First-principles data

B11 TiAg in #129, +0.75% uniaxial strain parallel to [001]
functional: PBEsol
average transverse strain: -0.297 %

strontium lead titanium oxide (SrPbTi<sub>2</sub>O<sub>6</sub>) in #99
functional: GW (G0W0@PBE)
computed direct band gap: 3.500 eV

CoNi3Si4 in Pm, +3% uniaxial strain along [010]
functional: LDA
computed band gap: 0.0 eV

iron niobium selenide (FeNbSe<sub>4</sub>) in #10
functional: r2SCAN
electronic density of states near the Fermi level (within about 0.2 eV): 0.549 states/eV per atom
spin polarization ratio near the Fermi energy: 8.76 %
maximum site-projected spin moment: 2.314 μB

indium aluminum nitride (InAl<sub>2</sub>N<sub>3</sub>) in #156
functional: PBEsol
volume: 12 Å3/atom

Ti2HgC2 in P4mm
functional: PBE
electronic density of states near the Fermi level (within about 0.2 eV): 0.289 states/eV per atom

NaLaTi<sub>2</sub>O<sub>6</sub> (sodium lanthanum titanate) in #121
functional: SevenNet-0 (machine-learned potential)
volume: 12 Å3/atom

Zn<sub>4</sub>ZrSb<sub>2</sub>As<sub>2</sub> in #123
functional: PBEsol
electronic density of states near the Fermi level (within about 0.2 eV): 0.293 states/eV per atom
isotropic shear modulus μ (Hill approximation): 29.69 GPa
VRH-averaged elastic modulus E: 78.03 GPa
C<sub>11</sub>: 114.1 GPa
C<sub>12</sub>: 39.70 GPa
C<sub>13</sub>: 43.43 GPa

ZrSn<sub>2</sub>S<sub>3</sub>Se<sub>3</sub> in #156
functional: HSE06
computed band gap: 0.9 eV

beta-indium sesquiselenide in #166, +1.5% equibiaxial strain in (0001)
functional: PBE+D3(BJ)
volume: 25 Å3/atom
experiment: unstrained In2Se3 (R-3m): volume 27.85 Å³/atom (diffraction)

gallium aluminum nitride (Ga<sub>2</sub>AlN<sub>3</sub>) in #71
functional: optB88-vdW
hole effective mass m<sub>h</sub>* harmonically averaged over directions: 0.586 m₀

SnGeO4 in P321, on the lattice of SnSiO4
functional: PBEsol
hole effective mass m<sub>h</sub>* harmonically averaged over directions: 1.890 m₀

intermetallic CoPd in #187, +1.5% uniaxial strain parallel to [0001]
functional: MACE-MPA-0 (machine-learned potential)
E<sub>strain</sub>: 2.567 meV atom⁻¹
uniaxial normal stress (compression negative): 4.046 GPa

tetragonal BaMnAu2 in P4/mmm, no. 123, -0.5% biaxial strain parallel to (110)
functional: PBEsol
unit-cell edge length a: 3.429 Å
c-axis lattice parameter: 7.449 Å
density: 11.11 g/cm3
average nearest-neighbour interatomic distance: 2.929 Å
shortest bond length from Au to its first coordination sphere: 2.787 Å
maximum first-shell Au–neighbour separation r<sub>max</sub>: 2.807 Å

intermetallic SrCa<sub>6</sub>Pb in #123
functional: LDA
remark: doubtful: the k-mesh, or the interpolation on it, may be too coarse
electronic density of states near the Fermi level (within about 0.2 eV): 0.837 states/eV per atom

epsilon-indium(II) selenide
functional: r2SCAN+D4
volume: 30 Å3/atom